Computed values

| formula | space group | system | experiment | method | remark | static dielectric constant κ |
|---|---|---|---|---|---|---|
| CuTaO3 | R-3 | - | - | DFT (PBEsol) | - | 26 |
| Ruddlesden–Popper Ti2Sr3O7 | I4/mmm | -0.8% biaxial strain in the (001) plane | unstrained Ti2Sr3O7 (Ruddlesden-Popper n=2, I4/mmm): static permittivity = 57.9 (ceramic, 300 K, dielectric measurement) | DFT (PBEsol) | - | 81 |
| ordered Cs0.5Rb0.5BrF | I4mm | - | - | DFT (PBEsol) | - | 9 |
| ordered Cs0.2K0.4Rb0.4F | C2/m | - | - | r2SCAN meta-GGA | - | 7 |
| RaP2O6 | P-31m | on the lattice of RaAs2O6 | - | r2SCAN+D3(BJ) | - | 15 |
| PbAgSeF | P4/nmm | -1.5% biaxial strain in the (001) plane, other dimensions held | - | DFT (PBEsol) | - | 47 |
| AlZnPO | Pca2_1 | - | - | r2SCAN meta-GGA | - | 12 |
| Li2In2SeS3 | C2 | - | - | DFT (PBEsol) | - | 8 |
| zinc-blende ZnSe | F-43m | -3% uniaxial strain along [001] | unstrained ZnSe (F-43m): static permittivity = 9.2 (300 K) | DFT (PBEsol) | doubtful | 10 |
| AgBr | P4_2/mnm | - | AgBr (Fm-3m): static permittivity = 12.5 (298 K) | BLYP | doubtful | 8 |
| Mg2CdZn2Se5 | Imm2 | - | - | DFT (PBEsol) | - | 9 |
| TiMgO3 | Cmc2_1 | - | TiMgO3 (R-3): static permittivity = 17 | r2SCAN+D3(BJ) | - | 95 |
| Ga2Ca3O6 | I4/mmm | - | - | r2SCAN meta-GGA | - | 33 |
| ordered Sr0.25Ca0.75O | Pm-3m | +3% biaxial strain in the (001) plane, other dimensions held | - | r2SCAN meta-GGA | - | 28 |
| B-V2O5 | - | +1.5% biaxial strain in the (010) plane | unstrained V2O5 (Pmmn): static permittivity = 13.8 | DFT (PBEsol) | - | 94 |
| ordered RbLiZn0.5Cd0.5Se2 | C222 | - | - | r2SCAN meta-GGA | - | 10 |